DFT results

## monoclinic SnGeSi4 in Cm
DFT-PBEsol results
volume per atom: 24.4 Å^3/atom

## rhombohedral NaSn2As2 in R-3m
DFT-PBE results
a-axis lattice constant: 4.062 Å
length of lattice vector c: 28.02 Å
density: 5.104 g/cm3
average nearest-neighbor distance: 2.798 Å
minimum distance between any two atoms: 2.717 Å
experimental value: a = 4, c = 27.562 Å (rhombohedral layered Zintl phase, hexagonal setting, powder XRD)

## monoclinic In2Ga2P3Bi in Cm, (010)-oriented surface, 4.1 Å thick layer
DFT (LDA) results
ionization potential: 5.26 eV

## PdSe2 in Pa-3, (001) surface, 12.4 Å film
SevenNet-l3i5 (machine-learned potential) results
surface energy γ: 0.05 J m-2

## GaP, (11-20) film, about 8 Å thick, with N for the outermost P
DFT-PBEsol results
ionization potential: 5.16 eV

## trigonal TiSeTe in P3m1, atomically thin sheet, number of layers: 2
DFT (LDA) results
remark: doubtful
vacuum work function: 5.06 eV

## 1T-PtSe2 in P-3m1, atomically thin sheet, 1-layer-thick film
DFT (LDA) results
cleavage energy Ecl: 0.38 J m-2

## tetragonal RuNiSi4 in P4/mmm, (101)-oriented surface, 6.4 Å thick layer
DFT-PBE results
electronic DOS in a window of about ±0.2 eV centered on the Fermi energy: 0.442 states/eV per atom

## LaTaO4 in C2/c
MACE-MPA-0+D3(BJ) (machine-learned potential) results
volume per atom: 13.8 Å^3/atom
experimental value: LaTaO4 (Cmc21): volume 13.70 Å³/atom (diffraction)

## monoclinic MgZnO2 in C2/m, neutral magnesium antisite on the zinc site (Mg(Zn)), simulation box of 32 atoms
DFT-PBEsol results
computed maximum gap around the Fermi energy: 2.159 eV
computed energy of the lowest unoccupied state relative to the highest occupied state: 2.159 eV
experimental value: Mg0.5Zn0.5O (alloy): band gap 4.5 eV (film)

## orthorhombic TiPtSi in Pnma
DFT-r2SCAN results
a-axis lattice constant: 6.353 Å
unit-cell edge length b: 3.796 Å
length of lattice vector c: 7.351 Å
experimental value: a = 6.335, b = 3.801, c = 7.336 Å (powder XRD, on the paper's own axes)

## Hf2Zr2TeSe3S4, atomically thin sheet
DFT-PBEsol results
E_vac − E_CBM: 5.16 eV

## monoclinic SnGeSiN4 in P21/m, (010)-oriented surface, 6.3 Å thick layer
HSE03 results
computed Eg (direct): 1.516 eV

## trigonal MnNbAs2 in P-3m1, (10-10)-oriented surface, 6.2 Å thick layer
DFT-PBEsol results
magnetic moment: 0.90 μ_B/atom

## monoclinic InGaAlAs3 in Pm, lead substituting for aluminum (Pb(Al)) (site 1 of 2), 1 in every 4 substituted
DFT-r2SCAN results
a-axis lattice constant: 7.212 Å
unit-cell edge length b: 4.171 Å
length of lattice vector c: 10.16 Å
mean distance between the dopant and its 4 nearest neighbours: 2.762 Å
volume change per atom: 3.705 %

## rhombohedral HgZnSeTe in R3m, gold substituting for mercury (Au(Hg)), doped with 14.3% gold
DFT (LDA) results
electronic DOS in a window of about ±0.4 eV centered on the Fermi energy: 0.138 states/eV per atom

## PbAl2 in P-3m1
MACE-MPA-0 (machine-learned potential) results
volume per atom: 22.9 Å^3/atom

## Sc4In2YGaN8 in Immm
DFT-PBE results
heat of formation: -1.01 eV/atom

## tetragonal Ni2MnGa in I4/mmm, (100)-oriented surface, 3.8 Å thick layer
DFT-PBE results
magnetic moment: 1.15 μ_B/atom

## monoclinic Ga4P3As in Cm
DFT-PBEsol results
average distance between Ga and its 4 nearest neighbours: 2.379 Å

## orthorhombic Zr3CN2 in Immm, (010)-oriented surface, 9.2 Å thick layer
DFT (LDA) results
vacuum work function: 2.67 eV

## monoclinic Mo3Ag in P2/m, neutral nitrogen interstitial (N(i)), supercell size: 24 atoms, chemical potential limit: Mo-rich
PET-MAD-S 1.6 (machine-learned potential) results
E_form: -0.07 eV

## Mg2SiGeP4 in I-4
GW (G0W0@PBE) results
computed E_gap: 2.07 eV

## tetragonal CdSnS2 in P4/mmm
DFT-PBE results
remark: doubtful: it includes the strain energy of another functional's geometry
heat of formation: -0.43 eV/atom

## trigonal Ga4Al2N3P3 in P3m1
DFT-PBE results
a-axis lattice constant: 3.522 Å
length of lattice vector c: 17.49 Å

## Ge, (110)-oriented surface, 10.0 Å thick hydrogen-passivated film
DFT-PBE results
E_vac − E_CBM: 3.79 eV

## rutile HfO2, (001)-oriented surface, 4.8 Å thick layer
DFT-PBE results
ionization potential: 4.76 eV

## zinc-blende SiGe in F-43m, (110) surface, 6.0 Å film, hydrogen-capped
HSE06@PBE results
ionization potential: 5.08 eV

## Mg6SnPbO2 in I4/mmm, S substituting for O, 1 in 6
DFT-PBE results
electronic DOS in a window of about ±0.4 eV centered on the Fermi energy: 0.156 states/eV per atom

## orthorhombic Ti2SeS in Imm2
DFT-PBEsol results
volume per atom: 15.4 Å^3/atom

## cubic CaH2 in Fm-3m, (110)-oriented surface, 22.8 Å thick layer
DFT (LDA) results
remark: doubtful: it includes the strain energy of another functional's geometry
surface energy γ: 0.73 J m-2

## monoclinic NaSbO2 in C2/c
HSE06@PBE results
computed E_gap: 2.27 eV